First-principles data

formula, symmetry, case, method, remark, atomic volume [Å³ per atom], experiment
layered perovskite Sr2MoO4, -, -, DFT (PBEsol), -, 13.7, -
SnS2 (tin sulfide), "Fd-3m, no. 227", -, PBE+D3(BJ), -, 23.3, -
K6ZnS4 (potassium zinc sulfide), "P6_3mc, no. 186", -, MACE-MPA-0 (machine-learned potential), -, 29.5, -
CaF2-type PtAl2, -, -, DFT (PBEsol), -, 17.1, volume = 17.20 Å³/atom (diffraction)
PbGe7 (lead germanide), "P3m1, no. 156", at 1 GPa, DFT (PBEsol), -, 24.4, -
ZnSbAsO, "P4/nmm, no. 129", at 3 GPa, r2SCAN meta-GGA, -, 16.5, -
Mg2SnSiN4, I-4, +2% biaxial strain in the (001) plane, PET-OMAD-S (machine-learned potential), -, 12.4, -
delta′-NbN, "P6_3/mmc, no. 194", -, WC, -, 10.4, volume = 10.55 Å³/atom (diffraction)
ordered Sn0.4Ge0.6S0.2Se0.8, "Cm, no. 8", -0.5% biaxial strain in the (001) plane, PET-OMat-S (machine-learned potential), -, 25.1, -
Zn3Pb5O8 (zinc lead oxide), "P4mm, no. 99", -, DFT-LDA, -, 17.1, -
LaBiAl2O6 (lanthanum bismuth aluminum oxide), "Imm2, no. 44", -, DFT-LDA, -, 10.5, -
ordered Hf0.75Zr0.25O2, "P-42m, no. 111", -3% uniaxial strain along [001], PET-OMat-S+D3(BJ) (machine-learned potential), -, 10.8, -
AgInPCl, P-6m2, -, SevenNet-l3i5 (machine-learned potential), doubtful: it relaxed to a cell whose proportions differ from the given one's by over 8%, 28.5, -
Lu2FeCoC2 (lutetium iron cobalt carbide), "Pmmm, no. 47", +2.4% biaxial strain in the (100) plane, DFT (PBEsol), -, 14.4, -
TaGeSi, "I4mm, no. 107", -, DFT (PBEsol), -, 15.1, -
ordered In0.75Ga0.25Se0.75S0.25, "P3m1, no. 156", -1.5% biaxial strain in the (0001) plane, r2SCAN+rVV10, -, 26.9, -
ordered CoGe0.5Si0.5, "P2_1, no. 4", -0.5% uniaxial strain along [001], DFT (PBE), -, 11.6, -
LuGa2AlO6 (lutetium gallium aluminum oxide), "R3, no. 146", -, MACE-MPA-0+D3(BJ) (machine-learned potential), -, 10.3, -
Mn2AuZn intermetallic, "P4/mmm, no. 123", -2.25% uniaxial strain along [001], CHGNet 0.3.0 (machine-learned potential), -, 15.7, -
ordered Ge1.5Si1.5N4, "R3, no. 146", +0.75% uniaxial strain along [0001], PET-OMAD-S (machine-learned potential), -, 10.5, -
C54-TiSi2, -, -2.4% biaxial strain in the (010) plane, DFT (PBE), -, 13.6, unstrained TiSi2 (Fddd): volume = 14.14 Å³/atom (diffraction)
ordered Hf0.25Zr0.75S2, "R-3m, no. 166", -, PET-OMat-S (machine-learned potential), -, 19.4, -
AgCrS2 (silver chromium sulfide), "R3m, no. 160", +0.75% uniaxial strain along [1-100], DFT (PBEsol), -, 17.5, "unstrained AgCrS2 (R3m): volume = 17.93 Å³/atom (4 K, diffraction)"
MgZn3O4, P3m1, +1.2% biaxial strain in the (11-20) plane, PET-OMat-S (machine-learned potential), -, 12.5, -
Ti3VO8 (titanium vanadium oxide), "Cmmm, no. 65", -, DFT (PBEsol), -, 10.2, -
LiMg intermetallic, "P-6m2, no. 187", -1.5% biaxial strain in the (10-10) plane, DFT (PBEsol), -, 20.7, -
SnO2 (tin oxide), "P3_121, no. 152", +0.5% biaxial strain in the (10-10) plane, DFT (PBE), -, 18.5, unstrained SnO2 (P42/mnm): volume = 11.92 Å³/atom (diffraction)
Pb2SbVO6, P4/mmm, -, DFT (PBEsol), -, 12.7, -
ZrMoN2 (zirconium molybdenum nitride), "R-3m, no. 166", -, DFT (PBE), -, 11.1, -
In3Al4P3As4, R3m, +0.8% uniaxial strain along [0001], DFT (PBEsol), -, 24.0, -
Au2Ni3Sn2 intermetallic, "C2/m, no. 12", +1.5% uniaxial strain along [001], DFT (PBE), -, 17.5, -
Li2RhGa, F-43m, -, PET-OMat-S (machine-learned potential), -, 13.5, volume = 13.72 Å³/atom (diffraction)